First-principles data

Compound, Symmetry, Case, Theory, Volume [Å³/atom], experiment
LaPd2Ga3, P6/mmm, "biaxial ε_∥ = +2.4%, (10-10) plane", CHGNet 0.3.0 (machine-learned potential), 19.0, unstrained LaPd2Ga3 (P6/mmm): volume 18.29 Å³/atom (diffraction)
NaEuGa6, P4/mmm, -, PBE, 20.2, -
zinc tin trioxide, P2/c, "biaxial ε_∥ = -1%, (001) plane", PBE, 11.6, -
ScPbPBr2, P-6m2, at 3 GPa, rVV10, 32.1, -
HfNbV2O8, C2/m, "spin-polarized, FM", PBE, 11.3, -
B2 HfIr, Pm-3m, -, LAK, 17.9, -
Nb4TiCN4, R3m, at 2.5 GPa, r²SCAN, 10.5, -
Ta2NbSe2Te4, Cm, -, optB88-vdW, 26.3, -
In4P3As, Cm, +0.5% biaxial strain in the (010) plane, PBEsol, 26.2, -
ordered Ba0.5Sr0.5Mo0.5W0.5O4, I-4, -, PBEsol, 15.4, -
ordered Pt2Ge0.75Si0.25, Pmm2, -, r²SCAN, 15.6, -
TiMo3S8, P-6m2, -, PBE+D3(BJ), 17.5, -
B11 TiCu, -, -, EAM (force field), 14.8, volume 14.22 Å³/atom (diffraction)
ordered Hf0.25Zr0.5Ti0.25O2, P-42m, +0.75% [001] uniaxial strain, PBEsol, 10.7, -
ordered MgS0.875Se0.125, P3m1, +1% [1-100] uniaxial strain, SevenNet-l3i5 (machine-learned potential), 23.7, -
zinc telluride, F-43m, "biaxial ε_∥ = +1%, (001) plane", r2SCAN+D3(BJ), 28.3, unstrained ZnTe (F-43m): volume 28.22 Å³/atom (diffraction)